First-principles data

PET-OMat-S (machine-learned potential) run on hexagonal AuMg (P63/mmc) finished: mean atomic volume = 21 Å^3/atom; vs expt.: AuMg (Pm-3m): volume = 17.48 Å³/atom (diffraction)
PET-MAD-S 1.6 (machine-learned potential) run on trigonal NbMoN2 (P-3m1), +4.5% shear strain between [1-100] and [0001] finished: E(ε) − E(0) = 17.39 meV per atom, shear stress τ = 12.02 GPa
HSE06 run on Li2CuBi (Fm-3m) finished: calculated band-gap energy = 0.0 eV
MACE-MPA-0 (machine-learned potential) run on K2TaNbO6 (Fm-3m) finished: arithmetic mean of the Voigt and Reuss shear moduli = 107.3 GPa, E_VRH = 265.1 GPa, energy per atom referenced to the Amm2 structure = 0.82 meV per atom, Hill-averaged Poisson ratio = 0.235, aggregate compressional wave velocity VP = 7.421 km/s, aggregate shear-wave velocity VS = 4.367 km/s
GGA-PBEsol run on orthorhombic Mg6SnS4Te3 (Immm), +1% biaxial strain in the (001) plane finished: longest Mg–neighbour distance in the first coordination sphere = 2.968 Å, strain along the (001) plane normal = -0.572 %
PBEsol+D3(BJ) run on monoclinic CdMg2ZnS3Se (Cm) finished: mean atomic volume = 22 Å^3/atom
PET-OMat-S (machine-learned potential) run on tetrataenite (NiFe), started as Cmmm finished: ΔHf = -0.1 eV atom⁻¹
GGA-PBE run on trigonal Ti2HfCN2 (P3m1) finished: average DOS within approximately ±0.2 eV of the Fermi level = 0.356 states/eV per atom
GGA-PBE run on elpasolite Cs2NaYF6 (Fm-3m) finished: bulk elastic modulus = 31 GPa
r²SCAN run on vacancy-ordered double perovskite Cs2TeCl6, -1% biaxial strain in the (001) plane finished: E(ε) − E(0) = 0.413 meV per atom, ⟨σ∥⟩ (tension positive) = -0.209 GPa
GGA-PBE run on Zr3S5Se, nanosheet finished: valence band maximum below the vacuum level = 6.2 eV
GGA-PBE run on TiWO5 (Pmn21), +1.6% biaxial strain in the (001) plane finished: electron effective mass = 0.99 mₑ